MACE-MPA-0 (machine-learned potential) run on magnesium metaniobate in P4₂/mnm, (001)-plane biaxial strain: -1.5% finished: volume = 12 Å³ per atom; vs measured: unstrained MgNb2O6 (Pbcn): volume 11.31 Å³/atom (diffraction)
MACE-MPA-0+D3(BJ) (machine-learned potential) run on Al₂ScLaO₆ in I4̄2m finished: volume = 10 Å³ per atom
r²SCAN run on trigonal potassium germanium fluoride, +0.5% axial strain in the [0001] direction finished: volume = 14 Å³ per atom; vs measured: unstrained K2GeF6 (P-3m1): volume 14.13 Å³/atom (diffraction)
r²SCAN run on lutetium orthoniobate in P4̄m2, 4 GPa finished: volume = 11 Å³ per atom